{"formula": "rock-salt TiC", "sg": "Fm-3m", "lab value": "volume = 10.13 Å³/atom (diffraction)", "xc": "PBE", "V/N [Å3/atom]": 10.2}
{"formula": "CsBi₄Te₆", "sg": "#12", "lab value": "a = 51.92, b = 4.402, c = 14.512 Å (single crystal, 293 K, single-crystal X-ray diffraction, on the paper's own axes)", "xc": "vdW-DF3-opt2", "unit-cell edge length a [Å]": 52.018, "unit-cell parameter b [Å]": 4.415, "lattice constant c [Å]": 14.456, "β angle [°]": 101.48}
{"formula": "Cr₅B₃", "sg": "#140", "lab value": "a = 5.46 Å (Cr5B3 type)", "xc": "BLYP", "unit-cell edge length a [Å]": 5.493, "lattice constant c [Å]": 10.057}
{"formula": "orthorhombic LaFeO3", "sg": "Pnma", "lab value": "a = 5.565, b = 7.853, c = 5.555 Å (275 K, diffraction, on the paper's own axes)", "xc": "r²SCAN", "unit-cell edge length a [Å]": 5.577, "unit-cell parameter b [Å]": 7.851, "lattice constant c [Å]": 5.546}
{"formula": "orthoferrite SmFeO₃", "lab value": "a = 5.599 Å (301 K, synchrotron powder XRD, on the paper's own axes)", "xc": "BEEF-vdW", "unit-cell edge length a [Å]": 5.717, "unit-cell parameter b [Å]": 7.768, "lattice constant c [Å]": 5.423}
{"formula": "kotoite (Mg₃(BO₃)₂)", "lab value": "refractive index = 1.65 (kotoite, at 589 nm, least principal value)", "xc": "r2SCAN+D3", "remark": "of the electrons alone, at long wavelengths", "RI": 1.66, "double refraction": 0.0189}
{"formula": "CdSb-type ZnAs", "lab value": "a = 5.673, b = 7.275, c = 7.557 Å (300 K, diffraction, on the paper's own axes)", "xc": "B3LYP", "unit-cell edge length a [Å]": 5.842, "unit-cell parameter b [Å]": 7.380, "lattice constant c [Å]": 7.740}
{"formula": "rutile SnO₂", "case": "on the r2SCAN structure", "lab value": "band gap = 3.7 eV (rutile, 0 K)", "xc": "G0W0 from r2SCAN", "calculated bandgap [eV]": 3.36}
{"formula": "BaNd₂ZnO₅", "sg": "#140", "lab value": "static permittivity = 22.6 (ceramic, at 8.9 GHz)", "xc": "PBE", "static dielectric constant": 31.5}
{"formula": "K2Cd(CN)4", "sg": "Fd-3m", "xc": "PBE", "C33 [GPa]": 20.3, "C44 [GPa]": 3.0, "C66 [GPa]": 3.0}
{"formula": "L12 ScAl3", "sg": "Pm-3m", "lab value": "shear modulus = 68 GPa (L1_2, 298 K), Young's modulus = 166 GPa (L1_2, 298 K), Poisson's ratio = 0.22 (L1_2, 298 K)", "xc": "PBE", "modulus of elasticity in shear (isotropic) [GPa]": 69.9, "isotropic modulus of elasticity E [GPa]": 165, "ν (polycrystalline)": 0.183, "C11 [GPa]": 180, "C12 [GPa]": 40.5, "C13 [GPa]": 40.5}
{"formula": "PbHfO₃", "sg": "#55", "xc": "PBEsol", "remark": "of the electrons alone, at long wavelengths", "RI": 2.48, "double refraction": 0.0496}
{"formula": "sanmartinite (ZnWO₄)", "lab value": "a = 4.684, b = 5.71, c = 4.922 Å (monoclinic wolframite, powder, diffraction, on the paper's own axes)", "xc": "PBEsol", "unit-cell edge length a [Å]": 4.665, "unit-cell parameter b [Å]": 5.715, "lattice constant c [Å]": 4.908, "β angle [°]": 90.59}
{"formula": "matlockite-type BiOCl", "xc": "r2SCAN+rVV10", "remark": "the highest of several in any direction", "LO(Γ) frequency [cm^-1]": 542}
{"formula": "BiCuOSe", "sg": "#129", "xc": "B3LYP", "C33 [GPa]": 99.4, "C44 [GPa]": 5.7, "C66 [GPa]": 38.0}
{"formula": "wolframite-type MgWO₄", "xc": "revPBE+D3", "ε_∞": 4.33}
{"formula": "tiemannite (HgSe)", "lab value": "formation enthalpy = -43.3 kJ/mol", "xc": "vdW-DF-cx", "ΔH_f [eV per atom]": -0.13}
{"formula": "half-Heusler TiNiSn", "lab value": "volume = 17.47 Å³/atom (diffraction)", "xc": "r2SCAN+D3", "V/N [Å3/atom]": 16.9}
{"formula": "diaspore (AlO(OH))", "sg": "Pnma", "lab value": "volume = 7.38 Å³/atom (diffraction)", "xc": "HSEsol", "V/N [Å3/atom]": 7.2}
{"formula": "hexagonal ReB₂", "lab value": "volume = 9.08 Å³/atom (diffraction)", "xc": "optB88-vdW", "V/N [Å3/atom]": 9.2}
{"formula": "Na₂CdSnS₄", "sg": "#5", "xc": "r²SCAN", "V/N [Å3/atom]": 26.6}
{"formula": "orthorhombic LaInO₃", "sg": "#62", "lab value": "volume = 13.97 Å³/atom (295 K, diffraction)", "xc": "revPBE+D3", "V/N [Å3/atom]": 14.2}
{"formula": "wurtzite GaN", "sg": "P63mc", "case": "on the r2SCAN structure", "lab value": "band gap = 3.39 eV (wurtzite, 298 K)", "xc": "QSGW with the vertex", "calculated minimum direct band gap [eV]": 3.89}
{"formula": "alpha-B₆O", "lab value": "volume = 7.34 Å³/atom (diffraction)", "xc": "r2SCANh", "V/N [Å3/atom]": 7.3}
{"formula": "cubic Laves phase GdAl₂", "lab value": "C11 = 169.3 GPa (4 K, measured elastic constants), C12 = 34.92 GPa (4 K, measured elastic constants)", "xc": "rev-vdW-DF2", "modulus of elasticity in shear (isotropic) [GPa]": 61.1, "isotropic modulus of elasticity E [GPa]": 145, "ν (polycrystalline)": 0.188, "C11 [GPa]": 165, "C12 [GPa]": 33.7, "C13 [GPa]": 33.7}
{"formula": "PbVO3Cl", "sg": "Pnma", "xc": "r2SCAN+rVV10, corrected for spin-orbit coupling", "ΔH_f [eV per atom]": -2.08}
{"formula": "tetragonal Mo₅Si₃", "sg": "#140", "lab value": "a = 9.643, c = 4.91 Å (D8m)", "xc": "vdW-DF3-opt2", "unit-cell edge length a [Å]": 9.653, "lattice constant c [Å]": 4.896}
{"formula": "La₃Te₄", "sg": "#220", "xc": "r2SCAN+D4", "ΔH_f [eV per atom]": -1.87}
{"formula": "BaV₂O₆·H₂O", "sg": "#19", "xc": "optB88-vdW", "modulus of elasticity in shear (isotropic) [GPa]": 17.9, "isotropic modulus of elasticity E [GPa]": 46.1, "ν (polycrystalline)": 0.286, "C11 [GPa]": 64.0, "C12 [GPa]": 32.3, "C13 [GPa]": 25.8}
{"formula": "MnNb2O6", "sg": "Pbcn", "case": "on the r2SCAN+D3 structure", "xc": "HSE06", "remark": "on the structure from r²SCAN+D3, of the electrons alone, at long wavelengths", "RI": 2.23, "double refraction": 0.106}
{"formula": "penroseite (NiSe₂)", "lab value": "a = 5.95 Å (pyrite type)", "xc": "RPBE", "unit-cell edge length a [Å]": 6.026}
{"formula": "LiZnP", "sg": "F-43m", "lab value": "a = 5.751 Å (powder, X-ray diffraction)", "xc": "LAK", "unit-cell edge length a [Å]": 5.766}